Simulation summary

Crystal; Symmetry; System; Functional; Remark; Volume [Å³/atom]; measured
tetragonal FePt2Ni; P4/mmm; -; DFT-PBEsol; -; 13; -
tetragonal Ti2Ru3RhAl2; I-4m2; -; vdW-DF3-opt1; -; 14; -
NaO3; P21; at 20 GPa; DFT-PBEsol; doubtful: the cell's symmetry or starting geometry may have kept it from a lower structure; 9; NaO3 (Imm2) at ambient pressure: volume = 13.33 Å³/atom (diffraction)
BaSrMo2O8; Pm; -; DFT (LDA); -; 15; -
monoclinic Ba2CaSnTe4; P2/m; -; DFT-r2SCAN; -; 38; -
cubic BeO2; Pa-3; (001) biaxial strain, ε = -1%; DFT-PBEsol; -; 6; -
tetragonal TiNbGe; I4/mmm; -; MS2; -; 17; -
monoclinic Ga5P2AsBi2; C2; -; r²SCAN+SOC; -; 25; -
monoclinic Cs2Al2P2S; C2/m; (001) biaxial strain, ε = +2%; PBEsol+D3(BJ); -; 27; -
orthorhombic Al4NP3; Amm2; -; PET-MAD-S 1.6 (machine-learned potential); -; 18; -
orthorhombic F; Fmmm; pressurized to 1 GPa; PBEsol+D3; -; 13; -
tetragonal RhNiCuAl3; P4mm; -; DFT-PBEsol; -; 13; -